At the r2SCAN+rVV10 level, Rb2Mo3Tc3Sb3Se3 (P-6) shows a volume of 25 Å³/atom.
According to r2SCAN, KHf4Ta2Sb3S18 (C2/m) has a volume of 30 Å³/atom.
According to r2SCAN+rVV10, Na2Si4O9 (P-1) has a volume of 13 Å³/atom.
According to HSE06+D3, SnS (Pnma) has a volume of 23 Å³/atom. As measured, SnS (Pnma) has a volume of 24.54 Å³/atom (diffraction).
According to r2SCAN, Cd2AlSbO6 (P21/c) has a volume of 11 Å³/atom.
At the r2SCAN level, Ni2In2Ge (P-3m1) shows a volume of 16 Å³/atom.
At the r2SCAN level, Ti9Ge2N8 (P63/mmc) shows a volume of 11 Å³/atom.
According to r2SCAN+rVV10, Cs2TiSi2Te6 (C2/m) has a volume of 37 Å³/atom.
According to revTPSS, Ti2AuN (Cmcm) has a volume of 13 Å³/atom.
At the r2SCAN level, BaSrW2O8 (I-4) shows a volume of 16 Å³/atom.
According to r2SCAN+rVV10, Sn7As18 (R-3m) has a volume of 25 Å³/atom.
At the r2SCAN level, Sc2Nb5Ga3Al20 (Cmmm) shows a volume of 16 Å³/atom.
At the OFR2 level, MnAuHg (I4mm) shows a volume of 18 Å³/atom.
At the r2SCAN level, Li3Ca3Y3Mg17Zn3 (R3m) (nonmagnetic calculation) shows a volume of 24 Å³/atom.
According to r2SCAN, BeAs2O6 (C2) has a volume of 12 Å³/atom.
According to r2SCAN, Lu2NiSn6 (Cmmm) has a volume of 23 Å³/atom. In the lab, it shows a volume of 23.24 Å³/atom (diffraction).
At the r2SCAN+rVV10 level, SnBi (R3m) shows a volume of 37 Å³/atom.
At the r2SCAN level, Na4Nb2S11 (C2) shows a volume of 27 Å³/atom.
According to r2SCAN+rVV10, NbS (I41md) has a volume of 16 Å³/atom. Measurements on NbS (P-6m2) find a volume of 15.55 Å³/atom (diffraction).
According to HSE06+D3, MgAl2Se2S2 (R-3m) has a volume of 21 Å³/atom.
According to r2SCAN, TaSn2 (Fddd) has a volume of 22 Å³/atom. When it is measured, the volume is 22.04 Å³/atom (diffraction).
According to r2SCAN, Ba3Ta5ReO9(PO4)6 (P1) has a volume of 14 Å³/atom.
According to r2SCANh, Cu16AuB15S32 (P-4) has a volume of 14 Å³/atom.
According to r2SCAN+rVV10, RaNbO3 (Pm-3m) has a volume of 14 Å³/atom.
According to r2SCAN, NaLiF2 (Pnma) has a volume of 10 Å³/atom.
At the r2SCAN level, TlAcW2O8 (I-4) shows a volume of 16 Å³/atom.
At the r2SCAN+U+rVV10 level, MgCo2Al6O12 (I41/amd) shows a volume of 9 Å³/atom.
According to r2SCAN+rVV10, CsAg4Cd5 (P4/nmm) has a volume of 25 Å³/atom.
At the r2SCAN level, Pd6Se (P4/mmm) shows a volume of 16 Å³/atom.
At the r2SCAN level, Mg24HgZn7O32 (P4/mmm) shows a volume of 10 Å³/atom.
According to r2SCAN+rVV10, CsZnCoTe3 (C2221) has a volume of 33 Å³/atom.
At the r2SCAN level, Ba2ScPaO6 (Fm-3m) shows a volume of 16 Å³/atom.